Formula	Space group	System	Functional	Remark	Volume [Å³/atom]	lab value
GeSi8C	R3m	-	PBEsol	-	18.3	-
TaNO	C2/m	-4.5% uniaxial strain along [001]	PET-MAD-S 1.6+D3(BJ) (machine-learned potential)	-	13.1	unstrained TaNO (C2/m): volume = 13.51 Å³/atom (diffraction)
SnCl3	C2/m	at 4 GPa	r²SCAN+D3(BJ)	doubtful: the cells may differ in a second way, such as a distortion that only some of them made, so their differences needn't come from the stated change	24.8	-
KNbO3	R-3	-	r²SCAN	-	15.2	KNbO3 (P4mm): volume = 12.98 Å³/atom (diffraction)
YAgCu	I4mm	-	HSE06	-	19.9	-
Sr2CaO2ClBr	I4mm	-	MACE-MPA-0 (machine-learned potential)	-	21.8	-
Sr2Sc3InO8	Cm	biaxially strained by +0.75% in the (100) plane	r²SCAN	-	12.9	-
PoCl	C2/m	-	r²SCAN+D3(BJ)	-	30.9	-
BeCdSeTe	Pmm2	+1% uniaxial strain along [001]	PET-OMAD-S (machine-learned potential)	-	24.8	-
ZnCdSn2P3As	P1	-	PBEsol	-	24.3	-
PtPdSi4	P4/mmm	-	MACE-MPA-0 (machine-learned potential)	-	16.5	-
TiMo	I4/mmm	-	PET-OMAD-S (machine-learned potential)	-	15.5	-
ZnHfN2	I41/amd	-	AM05	-	11.1	-
Ca3GaO	Pm-3m	biaxially strained by +1.6% in the (001) plane	PBEsol	doubtful: the k-mesh, or the interpolation on it, may be too coarse	21.6	-
GeSe2O6	P2_1/c	-	MACE-MPA-0+D3(BJ) (machine-learned potential)	doubtful: it relaxed to a cell whose proportions differ from the given one's by over 8%	14.0	-
Sc3Ni2Zn	P4/mmm	+1.2% biaxial strain in the (100) plane	r²SCAN	-	16.7	-